Computed values

Crystal; Space group; System; Theory; Result; experiment
Mg2STe; Cm; -; HSE06 hybrid DFT; volume 27.7 Å³ per atom; -
TiSn3SSe7; P3m1; at 1 GPa; PET-MAD-S 1.6+D3(BJ) (machine-learned potential); volume 24.0 Å³ per atom; -
CdGeP2; Amm2; -; rev-vdW-DF2; density of states within about 0.4 eV of the Fermi level 0.249 states/eV per atom; -
CoNb6; I4/mmm; +1.5% uniaxial strain along [001]; DFT (PBEsol); "density of states within about 0.2 eV of the Fermi level 1.074 states/eV per atom; energy relative to the unstrained cell 2.136 meV/atom; uniaxial stress, positive in tension 2.854 GPa"; -
FeCo2PtN; P4/mmm; +2% biaxial strain in the (001) plane, other dimensions held; SevenNet-0 (machine-learned potential); "energy relative to the unstrained cell 11.32 meV/atom; mean in-plane stress, positive in tension 7.693 GPa"; -
ordered W0.75Mo0.25S2; Imm2; -; HSE06 hybrid DFT; calculated band gap 1.47 eV; W0.75Mo0.25S2 (alloy, P63/mmc): optical gap 1.9 eV (1 layer, reflectance contrast at room temperature)
rock salt InAs; -; on the lattice of InP; DFT (PBEsol); bulk modulus 118 GPa; InAs (6-coordinate, Fm-3m): bulk modulus 40.6 GPa (high-pressure phase)
Cs2RbVOF5; I4mm; -; PET-OMat-S (machine-learned potential); lowest optical phonon at the zone centre (negative if imaginary) 19.56 cm⁻¹; -